First-principles data

Calculations on Co2IrAs3S3 in P21 with r2SCAN yield a formation energy of -0.54 eV/atom.
With HSE06, we obtain for tetragonal H₂Mg in I4₁/amd, tetragonal a calculated least direct gap of 5.79 eV and a density of 1.30 g/cm³. In the lab, H2Mg (P42/mnm) shows a density of 1.4 g/cm³.
Calculations on hexagonal Ni₅Pr in P6/mmm, hexagonal with r2SCAN yield a volume of 13.8 Å³/atom. In experiments on it, the volume is 14.12 Å³/atom (diffraction).
Calculations on tetragonal AuI in P4₂/ncm, tetragonal with DD-r2SCANH with spin-orbit coupling yield an excess of the least direct gap over the band gap by DD-r2SCANH of 0.48 eV.
With r2SCAN, we obtain for NaFe2PN4 in Pmn21 a formation energy of -0.42 eV/atom.
Calculations on hexagonal BrLaSe in P6̄2m, hexagonal with PBE yield a calculated least direct gap of 1.25 eV.
Calculations on monoclinic CrMn₂NaO₆ in C2/c, monoclinic with r2SCAN+U (remark: the magnetic order is undecided) yield a net magnetic moment of 0.90 μB/atom.
With PBE, we obtain for tetragonal LiN₂Ta in I4₁/amd, tetragonal a net magnetic moment of 0.00 μB/atom.
Calculations on tetragonal F₂LiSY in P4mm, tetragonal with r2SCAN yield a formation energy of -3.26 eV/atom.
With GW (G0W0 from r2SCAN), we obtain for monoclinic BO₄P in P2/c, monoclinic a calculated band gap of 11.02 eV.
With r2SCAN, we obtain for Ca3LaSbTe3 in Pmma a density of 4.74 g/cm³, an energy above competing phases of 31 meV/atom and a cohesive energy of 4.24 eV/atom.
With r2SCAN+rVV10, we obtain for L-FOSb in Pnma, orthorhombic a bulk modulus of 34 GPa.